At the HSE06 level, Cr at the vanadium position in a sheet of HfZrVS6 (1 in every 4 substituted) (remark: doubtful: the moment doesn't fit the electron count, so bands are partly filled on this k-mesh) shows a calculated widest gap near the Fermi level of 0.928 eV, a calculated gap between filled and empty levels of 0.000 eV, a net spin moment of the cell of 5.999 μB and a largest spin moment on one atom of 2.864 μB. According to r²SCAN, In2Ga2AlAs5 [I-4m2] has a calculated widest gap near the Fermi level of 0.752 eV and a calculated gap between filled and empty levels of 0.752 eV. According to DD-r2SCANH, CdHgS2 [Pmc21] has a calculated widest gap near the Fermi level of 1.473 eV and a calculated gap between filled and empty levels of 1.473 eV. At the HSE06 level, SnSi4 [Cm] shows a calculated widest gap near the Fermi level of 0.565 eV and a calculated gap between filled and empty levels of 0.565 eV. According to AM05, a neutral In monovacancy in KInP [C2/m] (supercell of 36 atoms) has a calculated widest gap near the Fermi level of 0.421 eV and a calculated gap between filled and empty levels of 0.000 eV. At the r2SCAN+D3(BJ) level, Ru substituting for Zr in monoclinic ZrO2 [P21/c] (1 in 8) (remark: doubtful) shows a calculated widest gap near the Fermi level of 0.918 eV. As measured, undoped ZrO2 (P21/c) has a band gap of 5.5 eV. At the HSE06 level, In at the Zn position in BeZnSi2P4 [I-4] (1 in every 5 substituted) shows a calculated widest gap near the Fermi level of 1.950 eV and a calculated gap between filled and empty levels of 0.000 eV. At the HISS level, neutral interstitial O in Cs2Li4AsSb [Pmm2] (supercell of 32 atoms) (remark: doubtful: the step to a band edge, which was taken from another method's bands, may not hold here) shows a calculated widest gap near the Fermi level of 1.604 eV and a calculated gap between filled and empty levels of 1.604 eV. According to rVV10, IrSF [R3m] has a calculated widest gap near the Fermi level of 1.047 eV and a calculated gap between filled and empty levels of 1.047 eV. According to DD-RSH-CAM, Zn at the Cd position in BeCd4Te5 [I-4] (1 in every 12 substituted) has a calculated widest gap near the Fermi level of 2.246 eV and a calculated gap between filled and empty levels of 2.246 eV. At the r²SCAN level, a neutral As-on-In antisite (next to 2 As and 2 Sb) in In5AsSb4 [Cm] (30-atom cell) shows a calculated widest gap near the Fermi level of 0.366 eV and a calculated gap between filled and empty levels of 0.366 eV. At the HSE06 level, NaAg2AlF6 [R-3] shows a calculated widest gap near the Fermi level of 4.456 eV and a calculated gap between filled and empty levels of 4.456 eV. According to MS-PBEl, Fr3Cu3As2 [R-3m] has a calculated widest gap near the Fermi level of 1.382 eV and a calculated gap between filled and empty levels of 1.382 eV. At the HSE06 level, a neutral Se vacancy (site 2 of 3) in a sheet of In2Ga2Se3Te (32-atom cell) shows a calculated widest gap near the Fermi level of 1.539 eV and a calculated gap between filled and empty levels of 1.539 eV. At the HSE06 level, Zn at the Hg position in Cd5HgSeTe5 [P3m1] (1 in every 4 substituted) shows a calculated widest gap near the Fermi level of 1.035 eV and a calculated gap between filled and empty levels of 1.035 eV. According to HSE06, Zn4S3Te [R3m] has a calculated widest gap near the Fermi level of 1.206 eV and a calculated gap between filled and empty levels of 1.206 eV. At the HSE06 level, a neutral Si-on-Li antisite in Li2BaSiTe4 [I-42m] (supercell of 32 atoms) shows a calculated widest gap near the Fermi level of 1.069 eV and a calculated gap between filled and empty levels of 0.000 eV. At the HSE12 level, a neutral Se-on-Te antisite (site 1 of 4) in Cd6SSeTe4 [P3m1] (36-atom cell) shows a calculated widest gap near the Fermi level of 1.324 eV and a calculated gap between filled and empty levels of 1.324 eV. At the r2SCAN0 level, ZnIrF6 [R-3] (remark: doubtful) shows a calculated widest gap near the Fermi level of 3.350 eV. At the LDA level, Al substituting for Bi in skippenite (Bi2Se2Te) [R-3m] (1 in 14) shows a calculated widest gap near the Fermi level of 0.809 eV and a calculated gap between filled and empty levels of 0.809 eV. As measured, undoped Bi2Se2Te (alloy, R-3m) has a band gap of 0.25 eV (ARPES at 10-80 K). At the OFR2 level, Mo3Se4 [R-3] shows a calculated widest gap near the Fermi level of 1.169 eV and a calculated gap between filled and empty levels of 0.031 eV. In the lab, it shows a band gap of 0 eV (Chevrel phase, a metal, no gap). At the r²SCAN level, Bi at the Al position in ZnAl2O4 spinel [Fd-3m] (1 in every 8 substituted) shows a calculated widest gap near the Fermi level of 2.550 eV and a calculated gap between filled and empty levels of 2.550 eV. At the HSE06 level, Zn2SeMoO7 [P2_1] shows a calculated widest gap near the Fermi level of 5.370 eV and a calculated gap between filled and empty levels of 5.370 eV. At the r²SCAN level, Co at the Cu position in Cu3NbS3Se [R3m] (1 in every 12 substituted) shows a calculated widest gap near the Fermi level of 1.454 eV and a calculated gap between filled and empty levels of 1.454 eV.